Calculations on CrB-type RhTh(010) with r2SCAN yield a work function φ of 3.88 eV. Calculations on Al displaced from its lattice site in Si with PBEsol with the dimer method yield a return barrier Eb of 0.830 eV. Calculations on PdRuTh2Sb4 [P-4m2] with PBEsol yield a net magnetization of 0.00 Bohr magnetons per atom. Calculations on beta-zirconium nitride chloride with r²SCAN+D4 yield a calculated band gap of 2.08 eV. As measured, it has a band gap of 3.0 eV. Calculations on AcOs2B2 [Fddd] with r2SCAN yield a net magnetization of 0.00 Bohr magnetons per atom. With a learned potential, on slabs that it relaxed and DFT didn't, we obtain for ScLaSb [I4/mmm] a mean surface energy γ of the equilibrium morphology (slabs relaxed by ML force field, not by DFT) of 1.09 J/m², an area fraction of the dominant facet family in the Wulff shape (MLIP-relaxed slabs, no DFT relaxation) of 34 %, a flatness of the Wulff construction from slabs optimized with a machine-learned interatomic potential and not with DFT of 1.24, a Wulff shape elongation (MLIP-relaxed slabs, no DFT relaxation) of 1 and a Wulff shape sphericity (MLIP-relaxed slabs, no DFT relaxation) of 0.94. With r2SCAN, we obtain for Hf4NaSiSb2 [I4/mcm] a ΔEf of -0.57 eV per atom. Calculations on Au2Pd9Mg10 [P-3] with r2SCAN yield a theoretical density of 7.90 g/cm3, an energy above the lowest-energy combination of other phases of 11 meV/atom, a cohesive energy Ec of 3.58 eV per atom and a D(EF) of 0.37 per eV per atom. With HSE06 with PBE spin-orbit shift and PBE potential alignment, we obtain for the anion-first Ga3InAs4/GaAs interface with GaAs under +0% strain (remark: positive if it keeps its carrier in the second material) a conduction band offset (CBO) of -0.250 eV. With r2SCAN, we obtain for AlPd2Ac(001) [Cmcm] (a different cut) a surface energy σ of 1.02 J/m². With r²SCAN+rVV10, we obtain for brannerite-type thorium titanate a largest principal effective mass of holes of 3.77 mₑ, an energy separation between the highest and second-highest valence bands at the VBM k-point of 0.48 eV, a smallest vertical gap to the next band up among states near the conduction band edge of 0.27 eV and a minimum energy spacing between the highest and second-highest valence bands near the band edge of 0.18 eV. Calculations on ThAu3N [P4/nmm] with r2SCAN yield an atomic volume of 19.6 Å3/atom. Calculations on CuAsO4 [C2/c] with DD-r²SCANH with spin-orbit coupling yield a calculated band gap of 3.23 eV. With RPBE, we obtain for NbO-type tungsten mononitride(100) a RPBE adsorption energy of O of -0.54 eV. With r²SCAN+rVV10, we obtain for NiAs-type scandium monotelluride(20-21) a surface energy σ of 0.91 J/m². Calculations on sulvanite-type copper vanadium telluride [P-43m] with HSE06 yield a calculated band gap of 1.10 eV. With r2SCAN, we obtain for NdNi4Tl [F-43m] a ΔEf of -0.18 eV per atom. Calculations on the (111) surface of Ba2RuH6 [Fm-3m] with r²SCAN+rVV10 yield a surface energy σ of 0.55 J/m². Calculations on Pt2K [Imma] (treated as non-magnetic) with r²SCAN+rVV10 yield an atomic volume of 21.1 Å3/atom. Calculations on C15 NaPt2 [Fd-3m] with PBE yield a net magnetization of 0.00 Bohr magnetons per atom. Calculations on Hg3S2F2 [I213] with HSE06 yield a calculated smallest direct gap of 3.38 eV. With r²SCAN+rVV10, we obtain for HgAgSeBr [Pmma] a net magnetization of 0.00 Bohr magnetons per atom. With LDA, we obtain for Sr3ScRhO6 [R-3c] a calculated band gap of 2.36 eV. With PBEsol with the dimer method, we obtain for −1.1%-strained GaSb with one Hg atom knocked off its site a return barrier Eb of 0.0275 eV.